Q: What does PBEsol give for tetragonal Fe2Rh8Zn2SnPb3 (space group I4/mmm) (-1.6% [001] uniaxial strain)?
A: The density of states within about 0.4 eV of the Fermi level is 0.734 states/eV per atom, the spin polarisation near the Fermi level is -57.27 %, the largest spin moment on one atom is 3.172 μB, the energy relative to the unstrained cell is 1.353 meV/atom and the uniaxial stress, positive in tension is -1.467 GPa.

Task: estimate the PBEsol+D3 result for monoclinic KSbI4 (space group C2/m).
Answer: theoretical smallest direct gap 1.625 eV

Q: What does HSE06 give for rhombohedral ScCuS2 (space group R-3m)?
A: The theoretical smallest direct gap is 3.225 eV and the hole mass (harmonic mean over directions) is 0.470 m_e.
Measurements on ScCuS2 (P3m1) find a smallest direct gap of 2.3 eV (optical absorption).

Task: estimate the GW (G₀W₀@r²SCAN) result for LaAuSeSO8 (space group P3m1).
Answer: theoretical smallest direct gap 4.157 eV

Task: estimate the MS2 result for orthorhombic CaMn2O5 (space group Pmmn) (+3% [001] uniaxial strain).
Answer: net magnetic moment 0.00 μB per atom

Q: What does PBEsol give for cubic Cs2UI6 (space group Fm-3m)?
A: The largest spin moment on one atom is 2.048 μB.

Q: What does MACE-MPA-0 (machine-learned potential) give for trigonal Ta3CrW2C3 (space group P3m1) (in the unit cell of Ta3NbW2C3)?
A: The shear modulus (Hill average) is 88.17 GPa, the Young's modulus (Hill average) is 231.1 GPa, the elastic constant C11 is 366.9 GPa, the elastic constant C12 is 136.1 GPa, the elastic constant C13 is 114.5 GPa and the elastic constant C33 is 368.8 GPa.

Q: What does MACE-MPA-0 (machine-learned potential) give for hexagonal NbAg2 (space group P6/mmm)?
A: The formation energy is 0.28 eV per atom.

Q: What does HSE06+D3(BJ) give for trigonal Sb2SSe2 (space group P-3m1)?
A: The theoretical band gap is 0.39 eV.
In the lab, Sb2SSe2 (alloy, Pnma) shows a band gap of 1.25 eV (nanostructure, optical absorption).

Q: What does PBEsol give for orthorhombic Pb4SSe2Te (space group Imma) (ordering with Imma symmetry, 62% of pairs unlike)?
A: The bulk modulus is 52 GPa.

Task: estimate the r2SCAN result for rhombohedral Ti3MoIr4 (space group R-3m).
Answer: density of states within about 0.2 eV of the Fermi level 0.694 states/eV per atom

Task: estimate the r2SCAN result for orthorhombic Ta4WMo3 (space group Fmmm).
Answer: density of states within about 0.4 eV of the Fermi level 0.767 states/eV per atom and energy relative to the Pmmm order 0.504 meV/atom